DFT results

According to r2SCAN-L, Rb2TeCl4I2 (I4/m) has a theoretical energy band gap of 1.95 eV.
According to MS-B86bl, NaMgCuSe2 (P2/c) has a theoretical energy band gap of 2.43 eV.
According to HISS, KGaGeSe4 (I-4) has a theoretical energy band gap of 3.59 eV. In experiments on KGaGeSe4 (monoclinic), the band gap is 2.32 eV.
According to HISS, rhombohedral silver indium selenide (R3m) has a theoretical energy band gap of 0.00 eV. When AgInSe2 (chalcopyrite, I-42d) is measured, the band gap is 1.23 eV (100 K, optical absorption).
At the DD-RSH-CAM level, tetragonal AlBN₂ (P4̄m2) (ε_[100] = -3%, uniaxial) shows a theoretical energy band gap of 4.50 eV.
According to HSE, orthorhombic Hg₄MgSeTe₄ (Imm2) has a theoretical energy band gap of 0.40 eV.
At the optB86b-vdW level, tetragonal AlPtSi (P4/nmm) shows a theoretical energy band gap of 0.00 eV.
According to HSE, rhombohedral Al₅Ga₂P₄Sb₃ (R3m) (ε_biax = +1.5% in the (112̄0) plane) has a theoretical energy band gap of 0.38 eV.
According to r²SCAN, tetragonal BaN₂Si (I4̄2d) (ε_biax = +1.6% in the (110) plane) has a theoretical energy band gap of 2.56 eV. Experimentally, unstrained BaN2Si (Cmce) has an optical gap of 4.1 eV (roughly, at an unstated temperature).
At the PBEsol+DMFT level, rhombohedral Co₃CuTi₂ (R3̄m) shows a theoretical energy band gap of 0.00 eV.
At the HSE level, tetragonal BKLi₂P₂ (I4/mmm) shows a theoretical energy band gap of 2.24 eV.
According to HSEsol, tetragonal Mg₅SeTe₄ (I4̄m2) has a theoretical energy band gap of 2.94 eV.
According to WC, tetragonal Ca₂LaSc (P4mm) has a theoretical energy band gap of 0.00 eV.
According to r²SCAN, wurtzite zinc selenide (P6₃mc) has a theoretical energy band gap of 1.92 eV. Measurements on it find a band gap of 2.8 eV (wurtzite, 0 K, direct).
At the SOGGA level, tetragonal GaLi₂S₄Tl (I4̄) shows a theoretical energy band gap of 1.81 eV.
At the BEEF-vdW level, hexagonal CoGeTi (P6̄2m) (ε_biax = +2.4% in the (0001) plane) shows a theoretical energy band gap of 0.00 eV.
At the GGA-PBEsol level, trigonal Ba₃O₂P₂Se₆ (P3̄m1) (ε_biax = +1.5% in the (0001) plane) shows a theoretical energy band gap of 0.85 eV.
According to revM11, monoclinic PbPtS₃Se (C2/m) has a theoretical energy band gap of 4.60 eV.
According to HSE, tetragonal CdCsP (P4/nmm) has a theoretical energy band gap of 0.94 eV.
At the DD-r2SCANH level, chalcopyrite cadmium silicon arsenide shows a theoretical energy band gap of 1.40 eV. Measurements on it find a band gap of 1.55 eV (chalcopyrite).
At the HSE level, TaVCN (P-3m1) shows a theoretical energy band gap of 0.00 eV.
At the HISS level, tetragonal AsBi₂Ga₃ (I4̄m2) (same cell size and shape as Ga₃AsSb₂) shows a theoretical energy band gap of 0.00 eV.
At the HSE level, KHBr2 (R-3m) shows a theoretical energy band gap of 5.62 eV.
According to HSE, orthorhombic CSi₆Sn₃ (Imm2) has a theoretical energy band gap of 0.00 eV.